TiV2O4 (Fd-3m, No. 227) / PBE0 / atomic volume: 10.9 Å³ per atom
CaRh3Ga2 (P6/mmm, No. 191) / r²SCAN / atomic volume: 17.1 Å³ per atom
Tl8Pb (I4/mmm) / r²SCAN / atomic volume: 30.3 Å³ per atom
AlSiP (R3m, No. 160) / r²SCAN / atomic volume: 20.5 Å³ per atom
chalcopyrite ZnGeAs2 (I-42d) / r²SCAN / atomic volume: 22.5 Å³ per atom [lab value: volume = 22.40 Å³/atom (diffraction)]
Sr4N2IBr (R-3m, No. 166) / r²SCAN+rVV10 / atomic volume: 25.4 Å³ per atom
GaAlAsP (R3m) / r²SCAN / atomic volume: 21.6 Å³ per atom
Mg3Si9B36C (R3m, No. 160) / r²SCAN / atomic volume: 9.8 Å³ per atom
praseodymium indate perovskite / r²SCAN+rVV10 / atomic volume: 13.7 Å³ per atom
MnAl3 (I4/mmm, No. 139) / r²SCAN / atomic volume: 14.3 Å³ per atom
sodium metaborate (R-3c, No. 167) / r²SCAN / atomic volume: 10.7 Å³ per atom [lab value: volume = 11.08 Å³/atom (diffraction)]
AgWO4 (P-1, No. 2) / r²SCAN+U / atomic volume: 12.8 Å³ per atom